PBEsol gives Ni6Ge2Si (space group P-6) an elastic constant C33 of 200.9 GPa, an elastic constant C44 of 94.77 GPa, a Poisson's ratio (Hill average) of 0.342, a longitudinal speed of sound in a polycrystal of 5.846 km/s, a transverse speed of sound in a polycrystal of 2.864 km/s and an elastic Debye temperature of 427.2 K. r2SCAN+SOC predicts that In4NSb3 (space group R3m) has an energy of formation of 0.08 eV/atom. LDA predicts that LaSc4 (space group I4/mmm) (+2.4% uniaxial strain along [001]) has a density of states within about 0.2 eV of the Fermi level of 1.855 states/eV per atom. rVV10 gives Ge1 Ni2 Pd1 Pt1 Si1 (space group No. 99) a density of states within about 0.2 eV of the Fermi level of 0.207 states/eV per atom. HISS gives Cd1 Sn1 Te4 Zn2 (space group No. 12) (+3% equibiaxial strain in (010)) (remark: doubtful: this method may have relaxed the cell to another structure than the given one) a volume of 27.4 Å³/atom. PBEsol gives Mg1 Pt6 Ta1 (space group No. 65) a longitudinal speed of sound in a polycrystal of 4.502 km/s, a transverse speed of sound in a polycrystal of 2.303 km/s and an elastic Debye temperature of 309.5 K. Measurements on unstrained MgWO4 (P2/c) find a band gap of 4.95 eV (77 K, excitation threshold of thermally stimulated luminescence). SCAN+rVV10 gives wolframite-type MgWO4 (space group No. 13) (-2% equibiaxial strain in (001)) a theoretical smallest direct gap of 3.854 eV. r2SCAN+D4+SOC gives Fr2NaInF6 (space group Fm-3m) a theoretical band gap of 5.55 eV.